DFT results

Calculations on orthorhombic ordered NiGe0.5Si0.5 (space group Pmn2_1) with DFT-PBEsol yield an electronic DOS in a window of about ±0.2 eV centered on the Fermi energy of 0.289 states/eV per atom.

With r²SCAN+rVV10, we obtain for orthorhombic InAgCoSb (space group Pmn2_1) a magnetic moment of 0.26 μ_B/atom.

With DFT-PBEsol, we obtain for orthorhombic ordered Hf0.5Ti0.5O2 (space group Pmn2_1) ((010) biaxial strain, ε = -3.6%) a lattice constant a of 3.743 Å, a length of lattice vector b of 6.385 Å, a c of 8.891 Å, a crystallographic density Dx of 4.538 g/cm^3, an average nearest-neighbor distance of 1.867 Å and a shortest Ti nearest-neighbour distance of 1.763 Å. In the lab, unstrained Hf0.5Ti0.5O2 (Pbcn) shows a density of 7.21 g/cm³.

With HSE06@PBE, we obtain for orthorhombic LiNa5S6 (space group Amm2) (+2.4% (010) biaxial strain, out-of-plane dimension fixed) a calculated energy gap of 1.72 eV.

Calculations on Fe2P-type Pd2Ge with DFT-PBEsol yield a mean atomic volume of 14.7 Å^3/atom.

Calculations on rhombohedral GeSi3C (space group R3m) ((0001) biaxial strain, ε = +3.6%) with DFT (LDA) yield an electronic DOS in a window of about ±0.2 eV centered on the Fermi energy of 0.070 states/eV per atom.

With PET-OMAD-S (machine-learned potential), we obtain for δ′-Ti2N a mean atomic volume of 12.3 Å^3/atom. As measured, it has a volume of 12.58 Å³/atom (diffraction).

Calculations on trigonal ordered Sc0.5Al0.5N (space group P3m1) with LAK yield a mean atomic volume of 12.6 Å^3/atom.

Calculations on trigonal ordered Mg0.5Zn0.5Se (space group P3m1) with PBEsol+U yield a static dielectric constant ε0 of 8.7.

Calculations on a two-dimensional structure of ordered Sn0.5Ge0.5S2 (same cell size and shape as SnGeSe4) with DFT-HSE06 yield an ionization potential (IP) of 7.49 eV.

Calculations on rhombohedral TiHf4CN4 (space group R3m) (+0.75% uniaxial strain parallel to [11-20]) with DFT-PBE yield a mean transverse normal strain of -0.189 %.

Calculations on orthorhombic ordered Sn0.25Ge0.25Si0.5O2 (space group Immm) (+2% uniaxial strain parallel to [100]) with DFT-PBEsol yield a mean atomic volume of 9.4 Å^3/atom.

Calculations on a sheet of Sb2SSeTe (+4.5% biaxial strain in its plane) with MACE-MPA-0 (machine-learned potential) yield a total energy per atom referenced to zero strain of 23.83 meV atom⁻¹ and an average in-plane stress σ2D (+ tensile, − compressive) of 2.679 N/m.

With DFT-PBEsol, we obtain for IrIn6Si2O8 (space group Fm-3m) (-3.6% biaxial strain in the (001) plane) (remark: doubtful) an electronic DOS in a window of about ±0.4 eV centered on the Fermi energy of 0.139 states/eV per atom.

With DFT-PBE, we obtain for orthorhombic W2TiCN2 (space group Amm2) (remark: doubtful: it includes the strain energy of another functional's geometry) a formation energy per atom of -0.51 eV per atom.

With SevenNet-l3i5+D3(BJ) (machine-learned potential), we obtain for monoclinic Ga3B3N5As (space group Cm) (+1.6% uniaxial strain parallel to [100]) a mean atomic volume of 11.1 Å^3/atom.

Calculations on R8 Ge with GFN1-xTB (tight binding) yield a mean atomic volume of 22.4 Å^3/atom. When Ge (Fd-3m) is measured, the volume is 22.63 Å³/atom (298 K, diffraction).

With PET-MAD-S 1.6+D3(BJ) (machine-learned potential), we obtain for Y2ScInN4 (space group R3m) a minimum optical phonon frequency ω_min at the Γ point (imaginary modes negative) of 97.35 cm-1.

With MACE-MPA-0 (machine-learned potential), we obtain for C15 Fe2Zr a mean atomic volume of 14.7 Å^3/atom. As measured, it has a volume of 14.83 Å³/atom (diffraction).

With DFT-r2SCAN, we obtain for orthorhombic Cu3AgO2 (space group Cmce) ((001) biaxial strain, ε = +2%) a harmonic mean of the directional hole effective masses of 0.505 m0, a total energy per atom referenced to zero strain of 0.893 meV atom⁻¹ and an average in-plane normal stress (+ tensile, − compressive) of 0.532 GPa.

With DFT-r2SCAN, we obtain for Ni2PAs (space group Amm2) (Amm2 order with 61% unlike pairs) a calculated energy gap of 0.00 eV.

Calculations on trigonal ordered WVSe1.5Te2.5 (space group P3m1) (same cell size and shape as W2Mo2Se3Te5) with rev-vdW-DF2 yield a magnetic moment of 0.14 μ_B/atom.

With DFT-PBEsol, we obtain for B2NP (space group P-4m2) a mean atomic volume of 8.6 Å^3/atom.

With HSE06@PBE, we obtain for a sheet of PbSnS2 (+0.75% biaxial strain in its plane) a calculated smallest direct gap of 2.006 eV.

Calculations on monoclinic Zr6C5N (space group C2/m) with PET-OMat-S (machine-learned potential) yield a bulk elastic modulus of 218 GPa.

With DFT-PBEsol, we obtain for orthorhombic ordered Sn0.5Si0.5O2 (space group Cmmm) a calculated smallest direct gap of 2.071 eV.

With DFT-PBE, we obtain for monoclinic Al2Ga3InN6 (space group Cm) ((001) biaxial strain, ε = -1%) a total energy per atom referenced to zero strain of 2.410 meV atom⁻¹ and an average in-plane normal stress (+ tensile, − compressive) of -3.236 GPa.

With PET-OMat-S (machine-learned potential), we obtain for brizziite (NaSbO3) (+1% (0001) biaxial strain, out-of-plane dimension fixed) a total energy per atom referenced to zero strain of 2.310 meV atom⁻¹ and an average in-plane normal stress (+ tensile, − compressive) of 2.681 GPa.

With HSE06@PBE, we obtain for monoclinic Si2GeN4 (space group P2_1/m) ((100) biaxial strain, ε = -1.2%) a calculated energy gap of 5.43 eV.

Calculations on tetragonal Al2Ru4NbTi (space group P4/mmm) with DFT-r2SCAN yield a mean atomic volume of 14.2 Å^3/atom.

With DFT-PBE, we obtain for orthorhombic Al2CoLa (space group Cmmm) ((001) biaxial strain, ε = +1%) a mean atomic volume of 20.5 Å^3/atom.

With DFT-PBE, we obtain for tetragonal NiFeMn2 (space group P4/mmm) (-0.75% uniaxial strain parallel to [110]) a mean transverse normal strain of 0.215 %.